- Co3TlN (Pm-3m), spins ferromagnetic: GGA-PBEsol volume 11.2 Å³/atom
- LiSbSe2 (R-3m): PET-MAD-S 1.6 (machine-learned potential) shear modulus (Hill average) 24.41 GPa, Young's modulus (Hill average) 60.50 GPa, elastic constant C11 79.26 GPa, elastic constant C12 22.80 GPa, elastic constant C13 21.09 GPa, elastic constant C33 62.16 GPa
- O6PbSrTiZr (F-43m), +1.2% (001) biaxial strain: GGA-PBE energy relative to the unstrained cell 3.743 meV/atom, mean in-plane stress, positive in tension 3.719 GPa
- wurtzite zinc monosulfide (P63mc), +1% (0001) biaxial strain: GGA-PBE volume 20.5 Å³/atom; vs measured: unstrained ZnS (P63mc): volume = 19.81 Å³/atom (diffraction)
- TiO2-II (Pbcn): GFN1-xTB (tight binding) volume 9.2 Å³/atom; vs measured: TiO2 (P42/mnm): volume = 10.41 Å³/atom (diffraction)
- hexagonal tungsten mononitride (P-6m2), -2.25% (0001) biaxial strain: GGA-PBEsol strain normal to the (0001) plane 1.787 %
- cubic caesium tin iodide (Pm-3m): GGA-PBEsol lattice constant a 6.158 Å, density 4.496 g/cm³, mean distance to the nearest neighbour 3.334 Å; vs measured: a = 6.219 Å (α, cubic perovskite, high-temperature phase, stable above 426 K)
- gallium monophosphide (GaP) (R-3m), -2.4% (10-10) biaxial strain: mBJ (remark: doubtful) mean electron mass 0.31 m_e; vs measured: GaP (F-43m): electron mass = 0.25 m_e (n-type, cyclotron mass, B along [100], pulsed-field cyclotron resonance)
- ordered AlTe0.25Se0.25S0.5 (P3m1), P3m1 atomic arrangement with 12% mixed pairs: HSE06@PBE theoretical band gap 0.98 eV
- Mo3VTe8 (P-6m2), +3% biaxial strain in the (0001) plane: rev-vdW-DF2 net moment 0.07 μB/atom
- ordered Mo0.5W0.5O3 (Amm2), -0.8% (001) biaxial strain: PET-OMat-S (machine-learned potential) volume 14.2 Å³/atom
- N7NbTi4Zr2 (R-3m), +1% (0001) biaxial strain: WC theoretical band gap 0.00 eV
- Al2NbRu4Ti (P4/mmm), +1% (001) biaxial strain: LAK density of states within about 0.2 eV of the Fermi level 0.610 states/eV per atom
- Cs4SnS4 (P-43m): GGA-PBE bulk modulus 11 GPa
- ordered In0.4Ga0.6P (C2): vdW-DF theoretical band gap 0.68 eV; vs measured: In0.4Ga0.6P (alloy, F-43m): optical gap = 1.85 eV (continuous film 3-3.5 nm thick on GaP(111), ion-implanted and annealed, light absorption edge extrapolation)
- defect chalcopyrite zinc aluminum selenide, uniaxially strained by -3% along [001]: PET-OMat-S (machine-learned potential) (remark: without LO-TO splitting) top optical phonon 361 cm-1
- La3Sn4 (Cmcm): MACE-MPA-0 (machine-learned potential) volume 31.0 Å³/atom
- ClScTe, 2D form, lattice parameters set to GaTeCl values: HSE06 hybrid DFT theoretical band gap 2.82 eV
- MoWSe6 (P4mm): AM05 (remark: doubtful) density of states within about 0.2 eV of the Fermi level 0.329 states/eV per atom
- LiMgSn (F-43m): GGA-PBE density of states within about 0.2 eV of the Fermi level 0.424 states/eV per atom, mean Fermi velocity 8.418 10⁵ m/s
- GaVS2Se2 (P2/m), +5.4% shear strain between [010] and [100]: PBE+D3(BJ) density of states within about 0.2 eV of the Fermi level 0.515 states/eV per atom, spin polarisation near the Fermi level 23.93 %, largest spin moment on one atom 0.468 μB, energy relative to the unstrained cell 1.937 meV/atom, shear stress 0.585 GPa
- Cl5O4Re2 (P1), -0.75% (001) biaxial strain: r²SCAN+rVV10 (remark: doubtful) hole mass (harmonic mean over directions) 5.463 m_e
- sodium manganese(III) oxide (NaMnO2) (P-1), at p = 4.5 GPa: GGA-PBE theoretical band gap 1.37 eV
- ordered LiGa0.5Al0.5O2 (C2221): GGA-PBE volume 11.2 Å³/atom